| compound | symmetry | case | measured | functional | remark | result |
|---|---|---|---|---|---|---|
| SnAl2 | I4/mmm | on the lattice of GaAl2 | - | PBE | - | density of states within about 0.2 eV of the Fermi level 0.420 states/eV per atom |
| ordered Ga0.5Al0.5P | R3m | - | - | PET-MAD-S 1.6+D3(BJ) (machine-learned potential) | - | volume 20.1 Å³/atom |
| TaWMoAsP2 | Cm | - | - | LDA | - | density of states within about 0.4 eV of the Fermi level 0.416 states/eV per atom |
| L10 NiZn | P4/mmm | - | - | PBE | without LO-TO splitting | highest zone-center phonon frequency 249 cm-1 |
| TaNb3 | Pm-3n | on the lattice of TaMo3 | - | PBE | - | calculated band gap 0.00 eV |
| Ge2In2O5 | P-3m1 | - | - | rev-vdW-DF2 | - | volume 13.6 Å³/atom |
| W3VSi8 | P2/m | - | - | r²SCAN | - | calculated band gap 0.00 eV |
| PtFeNi6 | Fm-3m | -0.75% biaxial strain in the (001) plane | - | EAM (force field) | - | energy relative to the unstrained cell 0.716 meV/atom; mean in-plane stress, positive in tension -1.414 GPa |
| Ni2In-type Mg2Sn | P63/mmc | - | Mg2Sn (Fm-3m): formation enthalpy -80.4 kJ/mol (298 K, derived from thermodynamic data) | LDA | doubtful: it includes the strain energy of another functional's geometry | formation energy -0.16 eV/atom |
| ordered Ge0.75Si0.25 | P-6m2 | +2% uniaxial strain along [0001], other dimensions held | - | PBE0 | - | calculated band gap 1.40 eV |
| CaZrO3 | P4mm | - | - | PBEsol | - | calculated smallest direct gap 3.744 eV |
| ordered Sn0.125Ge0.875 | R3m | +3% biaxial strain in the (0001) plane | - | MACE-MPA-0 (machine-learned potential) | - | volume 25.8 Å³/atom |
| LuGaAl2O6 | Cm | - | - | rSCAN | - | volume 11.2 Å³/atom |
| HfCo3B2 | P6/mmm | - | - | LDA | doubtful: it includes the strain energy of another functional's geometry | formation energy -0.67 eV/atom |
| LaYCr2O6 | P4/mmm | - | - | PBE | not the ground state | formation energy -2.63 eV/atom |
| MgGa2S2Se2 | C2 | - | - | CHGNet 0.3.0 (machine-learned potential) | - | volume 24.7 Å³/atom |
| KMgLuN2 | P-4m2 | at 3 GPa | - | mBJ | - | calculated band gap 2.98 eV |
| tetragonal Ru2Ge3 | - | +1.5% biaxial strain in the (001) plane | - | r²SCAN | - | mean electron effective mass 2.03 m_e |
| SrMg2In | P4/mmm | - | - | PBEsol | without LO-TO splitting | highest zone-center phonon frequency 216 cm-1 |
| PdNiGe2 | Pmn2_1 | +2.25% biaxial strain in the (001) plane, other dimensions held | - | r²SCAN | - | mean distance to the nearest neighbour 2.439 Å; shortest distance from Pd to its first shell of neighbours 2.427 Å; longest distance from Pd to its first shell of neighbours 2.966 Å |
| In3GaP3As | Pmm2 | -2.4% biaxial strain in the (001) plane | - | PBE+D3(BJ) | - | calculated band gap 0.45 eV |
| Ca2VO3F | P4/nmm | - | - | PBE+U | - | lattice constant a 3.898 Å; lattice constant c 12.22 Å |
| FeRhPtAl | Pmmm | +3% uniaxial strain along [010] | - | PBEsol | - | calculated band gap 0.00 eV |
| CsCl-type LiAg | - | - | volume 15.90 Å³/atom (diffraction) | PW91 | - | volume 16.0 Å³/atom |
| Mo3VS8 | Pmm2 | - | - | PBE+D3(BJ) | - | longest distance from V to its first shell of neighbours 2.353 Å |
| chalcopyrite CuGaSe2 | - | +0.5% biaxial strain in the (001) plane | unstrained CuGaSe2 (I-42d): highest zone-centre phonon 257 cm⁻¹ (polarised infrared reflectivity) | MACE-MPA-0+D3(BJ) (machine-learned potential) | without LO-TO splitting | highest zone-center phonon frequency 238 cm-1 |
| FeTi2S4 | C2/m | +2% biaxial strain in the (001) plane | - | PBEsol | doubtful: the average over energy may be far from the value at the Fermi level itself, and can even change the other way | density of states within about 0.2 eV of the Fermi level 0.562 states/eV per atom |
| TiNb3Al2C2 | P3m1 | -1.2% biaxial strain in the (0001) plane | - | PBEsol | - | density of states within about 0.2 eV of the Fermi level 0.352 states/eV per atom; mean in-plane stress, positive in tension -4.369 GPa |
| Si8C7Ge | Pm | -1.2% uniaxial strain along [001] | - | r²SCAN | - | volume 11.3 Å³/atom |
| Mn7FeNi8 | Fmmm | +0.5% uniaxial strain along [100] | - | PBE | - | density of states within about 0.4 eV of the Fermi level 0.823 states/eV per atom; spin polarisation near the Fermi level -50.43 %; largest spin moment on one atom 3.463 μB; energy relative to the unstrained cell 0.051 meV/atom; uniaxial stress, positive in tension 0.226 GPa |
| In2Ga3AlN6 | P3m1 | -0.8% biaxial strain in the (11-20) plane | - | GFN1-xTB (tight binding) | - | energy relative to the unstrained cell 0.949 meV/atom; mean in-plane stress, positive in tension -1.353 GPa |
| Ca2FeSbO6 | P2_1/m | +3% biaxial strain in the (100) plane | - | PBE | not the ground state | volume 12.5 Å³/atom |